We ran LDA on MnBi2Se2Te2 (R-3m) (remark: doubtful: it includes the strain energy of another functional's geometry) and found that its formation energy is -0.20 eV/atom. When Sn3Si2GeC6 (Cm) is calculated with SCAN (remark: doubtful: it includes the strain energy of another functional's geometry), the formation energy is 0.49 eV/atom. We ran PBEsol on HfZrH4 (C2/m) and found that its formation energy is -0.72 eV/atom. We ran LDA on InSi2NbO8 (I-4m2) (remark: doubtful: it includes the strain energy of another functional's geometry) and found that its formation energy is -2.79 eV/atom. We ran revPBE on B33 ZrNi (remark: doubtful: it includes the strain energy of another functional's geometry) and found that its formation energy is -0.45 eV/atom. Measurements on it find a formation enthalpy of -101 kJ/mol (298 K, direct synthesis calorimetry). When a two-dimensional crystal of InGa2Se3 (Cm) (1 layer) is calculated with r2SCAN+D3(BJ), the formation energy is -0.60 eV/atom. When beta-PtI2 is calculated with PBE (remark: doubtful: it includes the strain energy of another functional's geometry), the formation energy is -0.24 eV/atom. In experiments on PtI2 (phase not stated), the formation enthalpy is -17 kJ/mol (298.15 K). When ZnCd2Hg3S3Te3 (Cm) is calculated with PBEsol, the formation energy is -0.30 eV/atom. When RuNiGeSi (P21) is calculated with PET-OMat-S (machine-learned potential), the formation energy is -0.41 eV/atom. When SnGeSi8C10 (Pm) is calculated with SCAN (remark: doubtful: it includes the strain energy of another functional's geometry), the formation energy is -0.08 eV/atom. We ran PBE on TiTaNbAl9 (Cm) (remark: doubtful: it includes the strain energy of another functional's geometry) and found that its formation energy is -0.38 eV/atom. We ran PBE on ordered TiNiGe0.5Si0.5 (Pmn21) (remark: doubtful: it includes the strain energy of another functional's geometry) and found that its formation energy is -0.72 eV/atom. We ran PBE+D3(BJ) on Ti2Sn3S10 (C2/m) and found that its formation energy is -0.87 eV/atom. When AgPt3Au2 (C2) is calculated with PBEsol, the formation energy is 0.03 eV/atom. We ran PBEsol on ordered In0.6Ga0.4As0.6Sb0.4 (R3m) and found that its formation energy is -0.14 eV/atom. We ran vdW-DF-cx on a sheet of YCBr (C2/m) (1 layer) and found that its formation energy is -1.29 eV/atom.